Calculated properties

compound & space group & expt. & functional & remark & theoretical band gap [eV] \\
\hline
SmBiV$_2$O$_8$ & I$\bar{4}$ & - & HSE06 & 4f levels left out & 3.8 \\
ScIr$_3$B$_4$ & P6$_3$/m & - & r2SCAN+rVV10 & - & 0.0 \\
NaCuTa$_2$N$_4$ & P$\bar{3}$m1 & - & HSE06 & - & 1.9 \\
RaZrS$_3$ & Pm$\bar{3}$m & - & HSE06 & - & 1.3 \\
clinosafflorite (cobalt diarsenide) & - & band gap = 0.35 eV (thermal gap, approximate) & HSE06 & - & 0.3 \\
Pb2(C2O4)Br2 & C2/m & - & HSE06 & - & 4.0 \\
6H-lead iodide & P3m1 & PbI2 (hexagonal, P-3m1): band gap = 2.3 eV (300 K, direct) & HSE06 & - & 2.9 \\
cubic K2SiF6 & Fm-3m & optical gap = 9.6 eV (powder, 7.3 K, exciton peak in synchrotron VUV luminescence excitation spectrum) & HSE06 & - & 10.1 \\
Hg$_2$Zn$_2$(SO$_4$)$_3$ & Cmcm & - & r2SCAN+rVV10 & - & 2.7 \\
CsWO$_2$(AsO$_4$) & Fddd & - & PBE0 & - & 5.6 \\
BI3 & P63/mmc & - & HSE06 & - & 3.1 \\
MgBe$_2$Br$_6$ & Pmm2 & - & HSE06 & - & 5.2 \\
BiHgSbS$_4$ & Cm & - & HSE06 & - & 1.5 \\
tetragonal zircon bismuth vanadate & - & - & DD-r2SCANH with spin-orbit coupling & - & 4.0 \\
TlP$_2$ON$_3$ & Ima2 & - & HSE06 & - & 4.3 \\
BaPo(BO$_3$)$_2$ & R$\bar{3}$ & - & DD-r2SCANH with spin-orbit coupling & - & 5.0 \\
Pt$_3$B & Cm & - & r2SCAN & - & 0.0 \\
LuHfRh$_2$ & Fm$\bar{3}$m & - & r2SCAN & - & 0.0 \\
zeolite ABW-type LiZnAsO$_4$·H$_2$O & - & - & HSE06 & - & 5.4 \\
NaN3 & C2/m & - & HSE06 & - & 5.4 \\
Hg$_2$Si$_2$O$_5$ & P1 & - & HSE06 & - & 4.5 \\
K$_2$ZnO$_2$ & Ibam & - & HSE06 & - & 3.7 \\
RbCdBr3 & I4/mcm & - & HSE06 & - & 2.6 \\
Cu2InGaO4 & R-3m & - & r2SCAN & - & 0.8 \\